We ran HSE on the trigonal GaAl$_{2}$N$_{3}$ (10-10) surface in #157 (14.1 Å film) and found that its computed direct band gap is 3.975 eV. Experimentally, GaAl2N3 (alloy, P63mc) has a band gap of 4.87 eV (film, optical transmittance and reflectance).

When the orthorhombic BeZn$_{2}$S$_{3}$ (010) surface in #44 (16.5 Å film) is calculated with MGGAC, the computed direct band gap is 4.004 eV.

When a 2D slab of rhombohedral YBr$_{3}$ in #148 (2 layers) is calculated with r2SCAN+D3(BJ), the computed direct band gap is 4.566 eV.

We ran r²SCAN on the monoclinic Cs$_{2}$SrZn$_{2}$S$_{4}$ (010) surface in #12 (6.1 Å film) and found that its computed direct band gap is 1.378 eV.

We ran HSE on the rhombohedral CuSiAsS (11-20) surface in #160 (3.8 Å film) and found that its computed direct band gap is 2.012 eV.

We ran GGA-PBEsol on the (100) surface of ScSeS in P21 (7.4 Å film) (remark: doubtful: the cells may differ in a second way, such as a distortion that only some of them made, so their differences needn't come from the stated change) and found that its computed direct band gap is 0.898 eV.

We ran MS1 on a 2D slab of monoclinic Hf$_{2}$PtS$_{3}$Se$_{3}$ in #8 (2 layers) and found that its computed direct band gap is 1.095 eV.

We ran HSE06+D3 on triclinic SiAsS in #2 and found that its computed direct band gap is 2.664 eV and its m$_{h}$* (harmonic average over directions) is 1.117 m₀.

We ran HSE on Al5P3As2 in C2 and found that its computed direct band gap is 2.608 eV and its m$_{h}$* (harmonic average over directions) is 0.311 m₀.

We ran HSE06+D3(BJ) on HBiSe2O6 in Cmc21 and found that its computed direct band gap is 5.015 eV.

We ran r²SCAN on the monoclinic SiGe (010) surface in #8 (5.9 Å film, hydrogen-capped) and found that its computed direct band gap is 1.658 eV.

We ran HSE on the orthorhombic Ag$_{3}$AsSe$_{4}$ (100) surface in #31 (4.0 Å film) and found that its computed direct band gap is 1.297 eV.